First-principles data

## rocksalt scandium monoselenide
PBEsol results
lattice constant a: 5.393 Å
density: 5.248 g/cm³
mean distance to the nearest neighbour: 2.696 Å
mean distance from Se to its 6 nearest neighbours: 2.696 Å
experimental value: a = 5.398 Å (NaCl type, 298 K)

## Ca2Bi (I4/mmm, #139)
PBEsol results
lattice constant a: 4.786 Å
lattice constant c: 16.83 Å
density: 4.983 g/cm³
mean distance to the nearest neighbour: 3.230 Å
experimental value: a = 4.72, c = 16.54 Å (X-ray diffraction)

## tetragonal calcium tungstate
PBEsol results
lattice constant a: 5.234 Å
lattice constant c: 11.25 Å
density: 6.205 g/cm³
mean distance to the nearest neighbour: 1.904 Å
mean distance from Ca to its 8 nearest neighbours: 2.436 Å
experimental value: a = 5.242, c = 11.372 Å (scheelite, 298 K, X-ray diffraction), density = 6.1 g/cm³ (scheelite, synthetic)

## B3 beryllium sulfide, pressurized to 3 GPa
PBEsol results
lattice constant a: 4.790 Å
density: 2.482 g/cm³
mean distance to the nearest neighbour: 2.074 Å
shortest distance from Be to its first shell of neighbours: 2.074 Å
longest distance from Be to its first shell of neighbours: 2.074 Å
change in volume: -2.868 %
experimental value: BeS (ZnS type, F-43m) at ambient pressure: a = 4.87 Å; BeS (cubic, F-43m) at ambient pressure: density = 2.36 g/cm³ (298 K)

## Pt2Al3 (P-3m1, #164), ε_biax = -3% in the (0001) plane
PBEsol results
lattice constant a: 4.081 Å
lattice constant c: 5.310 Å
density: 10.21 g/cm³
mean distance to the nearest neighbour: 2.518 Å
shortest distance from Al to its first shell of neighbours: 2.518 Å
longest distance from Al to its first shell of neighbours: 3.024 Å
experimental value: unstrained Pt2Al3 (Ni2Al3 type, P-3m1): a = 4.207, c = 5.173 Å (powder XRD with LaB6 standard); unstrained Pt2Al3 (phase not stated): density = 9.862 g/cm³ (phase stable below 1794 K, X-ray)

## fcc copper, pressurized to 16 GPa
PBEsol results
lattice constant a: 3.471 Å
density: 10.09 g/cm³
mean distance to the nearest neighbour: 2.454 Å
shortest distance from Cu to its first shell of neighbours: 2.454 Å
longest distance from Cu to its first shell of neighbours: 2.454 Å
change in volume: -7.519 %
experimental value: Cu (cubic, Fm-3m) at ambient pressure: a = 3.61 Å; Cu (fcc, Fm-3m) at ambient pressure: density = 8.89 g/cm³ (293 K)

## Zr3Al (Pm-3m, #221), pressurized to 4 GPa
PBEsol results
lattice constant a: 4.279 Å
density: 6.372 g/cm³
mean distance to the nearest neighbour: 3.026 Å
shortest distance from Zr to its first shell of neighbours: 3.026 Å
longest distance from Zr to its first shell of neighbours: 3.026 Å
change in volume: -3.439 %
experimental value: Zr3Al (Pm-3m) at ambient pressure: a = 4.392 Å (diffraction), density = 5.971 g/cm³ (X-ray density)

## wurtzite zinc sulfide (P63mc, #186), ε_biax = +1% in the (0001) plane
PBEsol results
lattice constant a: 3.819 Å
lattice constant c: 6.168 Å
density: 4.154 g/cm³
mean distance to the nearest neighbour: 2.327 Å
shortest distance from S to its first shell of neighbours: 2.327 Å
longest distance from S to its first shell of neighbours: 2.331 Å
experimental value: unstrained ZnS (hexagonal, P63mc): a = 3.814, c = 6.258 Å; unstrained ZnS (wurtzite 2H, P63mc): density = 4.084 g/cm³ (X-ray density)

## tetragonal perovskite lead titanate
PBEsol results
lattice constant a: 3.862 Å
density: 7.927 g/cm³
mean distance to the nearest neighbour: 1.991 Å
shortest distance from Pb to its first shell of neighbours: 2.494 Å
longest distance from Pb to its first shell of neighbours: 2.783 Å
experimental value: a = 3.896, c = 4.144 Å (tetragonal perovskite, 298 K), density = 7.82 g/cm³ (macedonite, tetragonal, natural mineral)

## alpha-magnesium antimonide, ε_biax = -1.5% in the (0001) plane
r2SCAN results
lattice constant a: 4.499 Å
lattice constant c: 7.296 Å
density: 4.108 g/cm³
mean distance to the nearest neighbour: 2.852 Å
shortest distance from Sb to its first shell of neighbours: 2.795 Å
longest distance from Sb to its first shell of neighbours: 3.083 Å
experimental value: unstrained Mg3Sb2 (P-3m1): a = 4.564, c = 7.231 Å (polycrystal, powder X-ray diffraction); unstrained Mg3Sb2 (α, P-3m1): density = 4.088 g/cm³

## BaAl4 (I4/mmm, #139)
PBEsol results
lattice constant a: 4.519 Å
lattice constant c: 11.22 Å
density: 3.554 g/cm³
mean distance to the nearest neighbour: 2.834 Å
experimental value: a = 4.54, c = 11.16 Å (body-centred tetragonal), density = 3.54 g/cm³ (X-ray density)

## Ti2HfCN2 (I4/mmm, #139)
PBEsol results
lattice constant a: 3.101 Å
lattice constant c: 12.92 Å
density: 8.399 g/cm³
mean distance to the nearest neighbour: 2.110 Å

## T2-MgAl2C2 (P-3m1, #164), uniaxially strained by -2% along [11-20]
PBEsol results
lattice constant a: 3.379 Å
lattice constant c: 5.788 Å
density: 3.011 g/cm³
mean distance to the nearest neighbour: 2.082 Å
shortest distance from Al to its first shell of neighbours: 1.990 Å
longest distance from Al to its first shell of neighbours: 2.207 Å
experimental value: unstrained MgAl2C2 (P-3m1): a = 3.377, c = 5.817 Å (298 K, diffraction)

## rocksalt lanthanum antimonide
PBEsol results
lattice constant a: 6.453 Å
density: 6.444 g/cm³
mean distance to the nearest neighbour: 3.226 Å
shortest distance from La to its first shell of neighbours: 3.226 Å
longest distance from La to its first shell of neighbours: 3.226 Å
experimental value: a = 6.49 Å (rock salt)

## 1T-tin disulfide, ε_biax = +0.5% in the (0001) plane
PBE+D3(BJ) results
lattice constant a: 3.691 Å
lattice constant c: 5.765 Å
density: 4.463 g/cm³
mean distance to the nearest neighbour: 2.591 Å
shortest distance from S to its first shell of neighbours: 2.591 Å
longest distance from S to its first shell of neighbours: 2.591 Å
experimental value: unstrained SnS2 (berndtite, P-3m1): density = 4.5 g/cm³ (synthetic); unstrained SnS2 (hexagonal, P-3m1): a = 3.652, c = 5.902 Å (single crystal, halogen-free vapor transport, 5% excess sulfur, X-ray diffraction)

## 4H-silver
PBEsol results
lattice constant a: 2.873 Å
lattice constant c: 9.339 Å
density: 10.73 g/cm³
mean distance to the nearest neighbour: 2.864 Å
shortest distance from Ag to its first shell of neighbours: 2.864 Å
longest distance from Ag to its first shell of neighbours: 2.873 Å
experimental value: a = 2.886, c = 10 Å (diffraction); Ag (Fm-3m): density = 10490 kg/m³ (>99% pure)